Formula & Symmetry & Case & Theory & V/N [Å^3/atom] & experimental value \\
\hline
xanthoconite (silver thioarsenite) & - & [001] axis strained uniaxially by -2% & SevenNet-0 (machine-learned potential) & 22.6 & unstrained Ag3AsS3 (C2/c): volume 21.53 Å³/atom (diffraction) \\
CaZn₅ & P6/mmm & - & MACE-MPA-0 (machine-learned potential) & 17.7 & - \\
NbRu & P4/mmm & at 3 GPa & rSCAN & 15.6 & NbRu (P4/mmm) at ambient pressure: volume 15.21 Å³/atom (diffraction) \\
MnFePd₃Ni₃ & P-4m2 & - & vdW-DF2 & 14.4 & - \\
t-zirconium dioxide & - & [001] axis strained uniaxially by +1.5% & DFT-PBEsol & 11.2 & unstrained ZrO2 (P42/nmc): volume 11.16 Å³/atom (diffraction) \\
HfTiVN3 & P3m1 & -0.8% biaxial strain in the (10-10) plane & DFT (r2SCAN) & 9.9 & - \\
Fe₃Ni & P4/mmm & - & PET-OMat-S (machine-learned potential) & 11.6 & - \\
Cd₄Zn₄S₃Te₅ & P3m1 & - & MACE-MPA-0 (machine-learned potential) & 29.4 & - \\